Calculated properties

hcp cobalt by PET-OMat-S (machine-learned potential) → V/N 11 Å3/atom; vs expt.: volume 11.08 Å³/atom (diffraction)
TaW3S8 (Cm), -2% biaxial strain in the (100) plane by PBE+D3(BJ) → V/N 17 Å3/atom
cubic calcium sulfate (F4̄3m) by r2SCAN → V/N 25 Å3/atom; vs expt.: CaSO4 (Cmcm): volume 12.63 Å³/atom (diffraction)
PbSiGe2 (R3m) by PBE → density of electronic states g(E) within roughly 0.2 eV on either side of the Fermi level 0.160 states/eV per atom, average Fermi velocity 6.087 10⁵ m/s
cubic GeTe (Fm-3m) by PBE0 (remark: doubtful: the step to a band edge, which was taken from another method's bands, may not hold here) → theoretical direct gap E_g,dir 1.151 eV
tetragonal MnFe₆Pt₂Ni (P4mm) by PBEsol (remark: doubtful) → lattice parameter a 2.651 Å, c-axis length 16.90 Å, crystal density 11.73 g/cm3, average nearest-neighbor distance ⟨d_NN⟩ 2.500 Å
monoclinic HfPtSe₂Te₂ (P2/m), under 1.5 GPa by r2SCAN → lattice parameter a 6.388 Å, b 3.840 Å, c-axis length 6.214 Å, crystal density 8.572 g/cm3, average nearest-neighbor distance ⟨d_NN⟩ 2.635 Å, shortest center-to-vertex distance in the Pt coordination polyhedron 2.547 Å
hexagonal AlBN₂ (P6̄m2) by LDA (remark: doubtful: it includes the strain energy of another functional's geometry) → enthalpy of formation -0.7 eV/atom
tetragonal ordered W₀.₅Mo₀.₅Se₃ (P4/mmm) by PBE → density of electronic states g(E) within roughly 0.2 eV on either side of the Fermi level 0.782 states/eV per atom
trigonal Ga₂AlAs₃ (P3m1), biaxially strained by -2.4% in the (101̄0) plane by GFN1-xTB (tight binding) → lowest zone-centre optic mode frequency (negative when imaginary) 38.62 cm^-1
Y-123 (YBa₂Cu₃O₇), under uniaxial strain of +1% in the [100] direction by PBEsol (remark: doubtful) → density of electronic states g(E) within roughly 0.4 eV on either side of the Fermi level 0.384 states/eV per atom, strain-induced change in total energy 0.374 meV/atom
trigonal WVSeTe₃ (P3m1) by rev-vdW-DF2 → lattice parameter a 3.487 Å, c-axis length 13.67 Å, crystal density 8.034 g/cm3, average nearest-neighbor distance ⟨d_NN⟩ 2.656 Å, shortest center-to-vertex distance in the Se coordination polyhedron 2.573 Å, longest Se bond length in the first coordination shell 2.573 Å
rhombohedral RuFe₃Si₄ (R3), biaxially strained by -1% in the (0001) plane by PET-OMat-S (machine-learned potential) (remark: without LO-TO splitting) → top zone-centre optical mode 459 cm^-1
tetragonal Fe₉PtPd₂ (P4/mmm), +1% equibiaxial strain in (001), other strain components zero by EAM (force field) → strain-induced change in total energy 2.313 meV/atom, average in-plane stress (σ_xx + σ_yy)/2 (tensile > 0) 2.921 GPa
SrTiO2 (R3m), on the lattice of SrZrO2 by r2SCAN → average nearest-neighbor distance ⟨d_NN⟩ 2.075 Å, mean bond length between the Ti site and its 4 nearest neighbours 2.048 Å
orthorhombic Sr₂HfTiO₆ (Amm2) by vdW-DF-C09 (remark: doubtful) → hole effective mass (harmonic mean over directions) 1.415 m0